tetragonal Ga-Sn-Bi compound Ga2Sn2Bi (space group #139), (100)-oriented surface, 7.7-Å-thick slab by DFT (r2SCAN) => mean NN distance 2.819 Å, slab thickness between the outermost nuclei 6.815 Å, minimum distance between any two atoms 2.640 Å
tetragonal Zr-Ir-Ga compound Zr4IrGa (space group #124), neutral Zr(Ga), 24-atom host supercell by DFT (r2SCAN) => avg. 1NN radial relaxation around the defect (+ outward, − inward) 0.059 Å, maximum atomic displacement in the host lattice 0.073 Å
triclinic Hg7CdS3Te5 (space group #1), Bi(Te) (site 1 of 5), sublattice concentration 1/10 by hybrid DFT (HSE06) => calculated E_gap (HOMO-LUMO) 0.000 eV
orthorhombic europium chloride EuCl2 (space group #62), (010)-oriented surface, 4.4-Å-thick slab by MACE-MPA-0 (machine-learned potential) => specific surface energy 0.04 J/m²
monoclinic titanium vanadium silicide TiVSi4 (space group #12), (001)-oriented surface, 14.2-Å-thick slab by DFT-LDA => calculated band gap 0.00 eV
hexagonal Mo3WS4Te4 (space group #187), neutral V(Mo) (next to 6 Te), 48-atom host supercell by BEEF-vdW => calculated E_gap (HOMO-LUMO) 0.000 eV
triclinic CoY2S2Te2O14 (space group #2), Lu(Y), sublattice concentration 1/4 by r2SCAN+rVV10 => total spin magnetic moment of the cell 6 Bohr magnetons, highest spin magnetic moment among all atomic sites 2.640 Bohr magnetons
Pb2SeTe (space group Imma) by DFT (r2SCAN) => calculated widest DOS gap near the Fermi level E_F 0.458 eV, calculated E_gap (HOMO-LUMO) 0.458 eV [observed: PbSe0.5Te0.5 (alloy, Fm-3m): band gap 0.3 eV (300 K, optical gap)]
orthorhombic Sr-Au-Al compound SrAuAl (space group #62) by v2-sregTM => DOS within ~0.4 eV of E_F 0.473 states/eV per atom
monoclinic magnesium titanium tantalum oxide MgTiTa2O8 (space group #5), neutral V(O) (next to 1 Ta and 1 Ti), 24-atom host supercell by DFT (r2SCAN) => avg. 1NN radial relaxation around the defect (+ outward, − inward) -0.076 Å, maximum atomic displacement in the host lattice 0.610 Å
triclinic yttrium zirconium oxide Y4Zr3O12 (space group #2), S(O) (site 1 of 6), sublattice concentration 1/24 by BLYP => calculated widest DOS gap near the Fermi level E_F 3.596 eV, calculated E_gap (HOMO-LUMO) 3.596 eV
orthorhombic platinum nickel germanide Pt5NiGe3 (space group #38), (010)-oriented surface, 17.3-Å-thick slab by TASK => work function 4.77 eV
HgZn3SSe3 (space group Cm), (010) surface, 10.0 Å film by DFT (PBEsol) => specific surface energy 0.35 J/m²
PdRh2S4 (space group I41/amd), neutral S-on-Rh antisite, 28-atom cell, from the pure elements by hybrid DFT (HSE06) (remark: doubtful: it includes the strain energy of another functional's geometry) => ΔE_f 2.80 eV
Mg2ScZn (space group P4mm), neutral Mg-on-Zn antisite, 32-atom cell by DFT-LDA => DOS within ~0.4 eV of E_F 0.711 states/eV per atom
RhNi3Si2 (space group Pmc21), (010) surface, 13.8 Å film by r2SCAN+rVV10 => calculated band gap 0.00 eV
In2BiSe2S2 (space group Imma) by DFT (PBEsol) => formation enthalpy -0.41 eV atom⁻¹
CaZn2GaSi (space group I-4m2), Pb substituting for Ga, 1 in 5 by DFT (PBEsol) => DOS within ~0.4 eV of E_F 0.261 states/eV per atom
Cr-Ir compound CrIr4, (110) slab, around 8 Å thick, {210} surface in the parent cubic setting, substitutional Au on the outermost Ir sites by SCAN+rVV10 => net magnetization 0.50 μB per atom
clinopyroxene ScNaGe2O6, (001)-oriented surface, 5.3-Å-thick slab by r2SCAN+D3(BJ)-ATM => specific surface energy 1.40 J/m²
Nb2Mo2O9N (space group Imma), far pair by hybrid DFT (HSE06) (remark: doubtful: it includes the strain energy of another functional's geometry) => defect–defect interaction energy (negative if attractive) -0.054 eV
rhombohedral calcium manganese indium selenide CaMnIn4Se8 (space group #160), As(Se) (next to 4 In), sublattice concentration 1/16 by DFT (r2SCAN) => DOS within ~0.4 eV of E_F 0.180 states/eV per atom, spin polarization P close to the Fermi level 81.50 %, total spin magnetic moment of the cell 8.969 Bohr magnetons, highest spin magnetic moment among all atomic sites 4.371 Bohr magnetons
orthorhombic tantalum niobium iron boride TaNbFe2B2 (space group #38), neutral V(B) (site 1 of 2), 30-atom host supercell by DFT (PBEsol) => DOS within ~0.4 eV of E_F 0.510 states/eV per atom, spin polarization P close to the Fermi level -6.47 %, total spin magnetic moment of the cell 18.47 Bohr magnetons, highest spin magnetic moment among all atomic sites 2.113 Bohr magnetons
tetragonal Mg-Pt-Pd compound MgPt4Pd4 (space group #139) by MACE-MPA-0 (machine-learned potential) => G_VRH 61.82 GPa, Young's modulus (Voigt–Reuss–Hill average) 166.1 GPa, elastic stiffness constant C11 265.1 GPa, elastic stiffness constant C12 107.6 GPa, elastic stiffness constant C13 156.0 GPa, elastic stiffness constant C33 221.7 GPa
triclinic Mo2SSeTe2 (space group #1), Sb(Se), sublattice concentration 1/6 by DFT (r2SCAN) (remark: doubtful: it includes the strain energy of another functional's geometry) => substitutional energy 2.01 eV
trigonal Au-Zn compound Au2Zn3 (space group #164) by r2SCAN+D3(BJ) => formation enthalpy -0.19 eV atom⁻¹
rhombohedral Ir-Co compound Ir3Co2 (space group #166), (10-11)-oriented surface, 9.2-Å-thick slab by DFT (r2SCAN) => DOS within ~0.2 eV of E_F 1.074 states/eV per atom, spin polarization P close to the Fermi level -26.17 %, highest spin magnetic moment among all atomic sites 2.195 Bohr magnetons
zirconium sulfide ZrS2, (001) slab, approximately 13 Å thick by TASK => CBM depth below vacuum 4.89 eV
Fr2TaSCl5 (space group I4mm), neutral Cl interstitial, 36-atom cell by DFT (PBEsol) => total spin magnetic moment of the cell 1 Bohr magnetons, highest spin magnetic moment among all atomic sites 0.471 Bohr magnetons
hexagonal barium calcium sulfide BaCaS2 (space group #194) by hybrid DFT (HSE06) => a-axis lattice constant 4.216 Å, lattice parameter c 14.26 Å, D_calc 3.653 g/cm3, mean NN distance 2.964 Å, minimum distance between any two atoms 2.906 Å
CrMn2Co (space group Fm-3m), Fe substituting for Co, 1 in 8 by DFT (PBEsol) (remark: doubtful) => substitutional energy 0.26 eV
Rb3KIn4Sb4H4 (space group R3m) by PET-OMat-S (machine-learned potential) => bulk modulus 20 GPa